Task: estimate the MACE-MPA-0 (machine-learned potential) result for KFeF3 [Pm-3m, no. 221] (remark: not the ground state).
Answer: V/N 15.0 Å³/atom
Experiment gives it a volume of 13.98 Å³/atom (diffraction).

Q: What does CHGNet 0.3.0 (machine-learned potential) give for Ag2InNbO5 [P4mm, no. 99]?
A: The V/N is 15.1 Å³/atom.